Crystal & Space group & experimental value & Method & Remark & Result \\
\hline
rutile zinc fluoride & - & a = 4.72, c = 3.14 Å (rutile) & r2SCAN0 & - & unit-cell edge length a 4.677 Å; unit-cell edge length c 3.110 Å \\
alpha-FeP4 & P21/c & - & AM05 & - & unit-cell edge length a 4.559 Å; cell parameter along the b axis 13.525 Å; unit-cell edge length c 6.930 Å; β angle 101.46 ° \\
rhombohedral S & R-3 & a = 10.818, c = 4.28 Å & optB88-vdW & - & unit-cell edge length a 10.728 Å; unit-cell edge length c 4.232 Å \\
K2Hg3Sn2S8 & Aea2 & a = 19.563, b = 9.853, c = 8.467 Å (293 K, diffraction, on the paper's own axes) & B3LYP & - & unit-cell edge length a 20.242 Å; cell parameter along the b axis 10.064 Å; unit-cell edge length c 9.263 Å \\
GaNb4S8 & F-43m & a = 9.985 Å (293 K, diffraction) & DFT-LDA & - & unit-cell edge length a 9.840 Å \\
Na2Mg(CO3)2 & R-3, #148 & a = 4.942, c = 16.406 Å (eitelite) & LAK & - & unit-cell edge length a 4.906 Å; unit-cell edge length c 16.222 Å \\
orthorhombic potassium sulphate & - & a = 5.77 Å (oP28, on the paper's own axes) & DFT (r2SCAN) & - & unit-cell edge length a 7.452 Å; cell parameter along the b axis 5.736 Å; unit-cell edge length c 10.034 Å \\
monoclinic aluminum molybdate & - & - & PBE0 & - & unit-cell edge length a 15.542 Å; cell parameter along the b axis 9.134 Å; unit-cell edge length c 15.539 Å; β angle 108.79 ° \\
cubic silicon diarsenide & - & a = 6.023 Å (diffraction) & vdW-DF3-opt2 & - & unit-cell edge length a 6.082 Å \\
δ-TiH2 & Fm-3m & a = 4.44 Å (fcc, made by self-propagating combustion synthesis, X-ray diffraction) & vdW-DF3-opt2 & - & unit-cell edge length a 4.398 Å \\
Na2CdGe2Se6 & Cc, #9 & - & r2SCAN+rVV10 & - & unit-cell edge length a 7.542 Å; cell parameter along the b axis 13.220 Å; unit-cell edge length c 12.110 Å; β angle 98.49 ° \\
Ag8GeS6 & Pna21 & a = 15.149, b = 7.476, c = 10.589 Å (diffraction, on the paper's own axes) & DFT (PBE) & it relaxed far from the starting structure & unit-cell edge length a 15.278 Å; cell parameter along the b axis 7.622 Å; unit-cell edge length c 10.743 Å \\
CsGdHgSe3 & Cmcm & a = 4.276, b = 15.877, c = 11.114 Å (153 K, diffraction, on the paper's own axes) & optB86b-vdW & - & unit-cell edge length a 4.279 Å; cell parameter along the b axis 15.808 Å; unit-cell edge length c 11.082 Å \\
B20 RuGe & - & a = 4.847 Å (X-ray diffraction) & r2SCAN-L & - & unit-cell edge length a 4.885 Å \\
PdH & Fm-3m & a = 4.09 Å (powder, 77 K) & DFT-LDA & - & unit-cell edge length a 4.040 Å \\
CeCoIn5 & P4/mmm, #123 & a = 4.613, c = 7.551 Å (time-of-flight neutron powder diffraction) & HSEsol & - & unit-cell edge length a 4.630 Å; unit-cell edge length c 7.461 Å \\
K3SmGa3B12S12I & P6_322, #182 & a = 12.921, c = 9.318 Å (293 K, diffraction) & DFT (PBEsol) & - & unit-cell edge length a 12.935 Å; unit-cell edge length c 9.156 Å \\
BaNd2ZnO5 & I4/mcm, #140 & a = 6.76, c = 11.546 Å (tetragonal, x-ray powder Rietveld refinement) & HSEsol & - & unit-cell edge length a 6.699 Å; unit-cell edge length c 11.443 Å \\
CsYTe3O8 & R-3, #148 & a = 7.377, c = 28.933 Å (298 K, diffraction) & PBE0 & - & unit-cell edge length a 7.333 Å; unit-cell edge length c 29.210 Å \\
CoP3 & Im-3 & a = 7.707 Å & DFT (r2SCAN) & - & unit-cell edge length a 7.690 Å \\
Pb5S2I6 & C2/m, #12 & a = 14.338, b = 4.437, c = 14.552 Å (single crystal, single-crystal X-ray diffraction, on the paper's own axes) & r2SCAN+D4 & - & unit-cell edge length a 14.572 Å; cell parameter along the b axis 4.466 Å; unit-cell edge length c 14.758 Å; β angle 98.23 ° \\
yttrium nickel borocarbide & I4/mmm, #139 & a = 3.527, c = 10.553 Å (100 K) & r2SCAN0 & - & unit-cell edge length a 3.537 Å; unit-cell edge length c 10.111 Å \\
orthorhombic barium bromide & Pnma, #62 & a = 8.276, b = 4.956, c = 9.919 Å (quoted from Brackett et al., on the paper's own axes) & DFT (PBE) & - & unit-cell edge length a 8.364 Å; cell parameter along the b axis 5.063 Å; unit-cell edge length c 10.051 Å \\
Cs2ZnGe3Se8 & P2_12_12_1, #19 & a = 7.576, b = 12.619, c = 17.654 Å (293 K, diffraction, on the paper's own axes) & r2SCAN+rVV10 & - & unit-cell edge length a 7.578 Å; cell parameter along the b axis 12.493 Å; unit-cell edge length c 17.674 Å \\
lacunar spinel GaV4S8 & F-43m, #216 & a = 9.661 Å (300 K, X-ray powder diffraction) & DFT (PBEsol) & - & unit-cell edge length a 9.512 Å \\
K4Ge(P2S6)2 & C2/c, #15 & - & HSE06+D3 & - & unit-cell edge length a 11.790 Å; cell parameter along the b axis 7.642 Å; unit-cell edge length c 22.914 Å; β angle 99.67 ° \\
Rb3Ti3O(PO4)3(P2O7) & Pca21 & a = 18.297, b = 6.304, c = 14.794 Å (orthorhombic, single crystal, 296.15 K, single-crystal XRD, on the paper's own axes) & PBE0 & - & unit-cell edge length a 18.418 Å; cell parameter along the b axis 6.307 Å; unit-cell edge length c 14.863 Å \\
zinc silicate & R-3, #148 & a = 13.96, c = 9.34 Å (willemite) & rVV10 & - & unit-cell edge length a 14.121 Å; unit-cell edge length c 9.427 Å \\
AlB2-type TaB2 & P6/mmm & a = 3.088, c = 3.226 Å (hexagonal) & rev-vdW-DF2 & - & unit-cell edge length a 3.092 Å; unit-cell edge length c 3.319 Å \\
matlockite-type bismuth oxide bromide & - & a = 3.93, c = 8.13 Å (E0_1 type) & PBE0 & - & unit-cell edge length a 3.905 Å; unit-cell edge length c 9.169 Å \\
CeOs4P12 & Im-3, #204 & a = 8.063 Å (filled skutterudite, LaFe4P12 type) & DFT (PBEsol) & - & unit-cell edge length a 8.046 Å \\
MnGa4 & Im-3m, #229 & a = 5.596 Å (cubic PtHg4 type, 300 K, powder X-ray diffraction) & DFT-LDA & - & unit-cell edge length a 5.450 Å \\